GeLiLuPt (F-43m, no. 216) was studied in PBEsol (remark: doubtful), where its average high-frequency dielectric constant equals 23.56 and its long-wavelength index of refraction (isotropic average) equals 4.854.

AgIrS2 (P-3m1) was studied in r2SCAN+D3(BJ) (remark: doubtful), where its average high-frequency dielectric constant equals 14.81 and its long-wavelength index of refraction (isotropic average) equals 3.848.

Within PBEsol, Mg2SiSe4 (P-3m1) (remark: doubtful) is found to have an average high-frequency dielectric constant of 6.402 and a long-wavelength index of refraction (isotropic average) of 2.530.

Within PBEsol, PRbZn (P-6m2, no. 187) (remark: doubtful) is found to have an average high-frequency dielectric constant of 8.261 and a long-wavelength index of refraction (isotropic average) of 2.874.

Within PBEsol, LiAg2VS3Se (Cm) (remark: doubtful) is found to have an average high-frequency dielectric constant of 5.122 and a long-wavelength index of refraction (isotropic average) of 2.263.

Within PBEsol, zirconium titanate (ZrTiO4) (P-42_1m, no. 113) (+2% [001] uniaxial strain) is found to have an average high-frequency dielectric constant of 6.462, a long-wavelength index of refraction (isotropic average) of 2.542 and a birefringence n_∥ − n_⊥ relative to the optic axis of 0.137. In the lab, ZrTiO4 (Pbcn) shows a refractive index of 2.2 (film, at 500 nm).

Within PBEsol, barium titanium selenide (BaTiSe3) (P3m1, no. 156) (under +3% shear between [0001] and [11-20]) (remark: doubtful) is found to have an average high-frequency dielectric constant of 15.74 and a long-wavelength index of refraction (isotropic average) of 3.968. Measurements on unstrained BaTiSe3 (P31c) find a refractive index of 3.2 (in the basal plane, polarised FTIR with ellipsometry).

Ca2GeSiSr2 (P-4m2, no. 115) was studied in AK13, where its average high-frequency dielectric constant equals 7.957 and its long-wavelength index of refraction (isotropic average) equals 2.821.